## LuNi3 (space group R-3m)
GGA-PBE results
largest atomic moment: 0.21 μB
magnetisation: 0.10 T
size of the spin polarisation at Fermi level: 38 %
lead of parallel spins over the best other order: 2 meV per magnetic atom

## F12 Fe3 Mn1 (space group #15)
r2SCAN+U results
largest atomic moment: 4.07 μB
magnetisation: 0.00 T
lead of parallel spins over the best other order: -96 meV per magnetic atom

## Sr2CmTaO6 (space group #4)
r²SCAN results
largest atomic moment: 6.37 μB
magnetisation: 0.00 T
lead of parallel spins over the best other order: -4 meV per magnetic atom

## Cr1 I5 Mn1 (space group #2)
r2SCAN+U+rVV10 results
largest atomic moment: 4.52 μB
magnetisation: 0.40 T
lead of parallel spins over the best other order: 7 meV per magnetic atom

## 6H hexagonal perovskite BaFeO2F
r2SCAN+rVV10 results
remark: the magnetic order is undecided
largest atomic moment: 3.77 μB
magnetisation: 0.29 T
lead of parallel spins over the best other order: -335 meV per magnetic atom
measured: ordered moment = 3.32 μB (6H hexagonal perovskite, for Fe, 300 K, neutron powder diffraction)

## K3Ag2O4 (space group C2/m)
HSE results
largest atomic moment: 0.41 μB
magnetisation: 0.00 T
lead of parallel spins over the best other order: -14 meV per magnetic atom

## Co4 Fe1 Mn1 Ti2 (space group #160)
r²SCAN results
largest atomic moment: 3.41 μB
magnetisation: 1.24 T
size of the spin polarisation at Fermi level: 25 %
lead of parallel spins over the best other order: 55 meV per magnetic atom

## half-Heusler MnCuSb
r2SCAN+rVV10 results
largest atomic moment: 4.16 μB
magnetisation: 0.00 T
size of the spin polarisation at Fermi level: 0.0 %
lead of parallel spins over the best other order: -44 meV per magnetic atom
measured: ordered moment = 3.9 μB (cubic, for Mn, 4.2 K)